DFT (PBE) gives a (112̄0)-oriented surface of AlSrGe in P6̄m2 (8.7 Å film) a surface energy of 0.8 J m-2.

r2SCAN meta-GGA predicts that a (100)-oriented surface of TaAsP in C2/m (12.1 Å film) has an electron work function of 4.8 eV.

DFT (PBEsol) predicts that a neutral sodium-on-bismuth antisite in NaBiS₂ (sodium bismuth sulfide) in R3̄m (28-atom cell) has a calculated widest band gap in the vicinity of the Fermi level of 1.771 eV and a calculated energy gap between occupied and unoccupied states of 0.000 eV. As measured, NaBiS2 (alloy, Fm-3m) has a band gap of 1.4 eV (nanostructure, optical absorption).

HSE03 gives a (112̄0)-oriented surface of SiC (silicon carbide) in P6̄m2 (7.7 Å film) an EA of 4.3 eV. As measured, SiC (α (hexagonal), P63mc) has an electron affinity of 3.3 eV.

SevenNet-l3i5 (machine-learned potential) gives GaAlSc₂Mg₂O₈ in Pm a K_0 of 155 GPa.

r2SCAN meta-GGA gives a neutral P vacancy in Ga2InP2As in Cm (30-atom cell) a calculated widest band gap in the vicinity of the Fermi level of 0.333 eV and a calculated energy gap between occupied and unoccupied states of 0.000 eV.

DFT (PBEsol) gives body-centered cubic lithium metal an a-axis lattice constant of 3.426 Å. As measured, it has a = 3.511 Å (bcc, 298 K, isotope 6Li).

DFT (PBEsol) gives a neutral tin-on-silicon antisite (site 3 of 3) in SnSiC₂ in P3m1 (36-atom cell, from the pure elements) a defect formation enthalpy ΔH_f of 1.4 eV.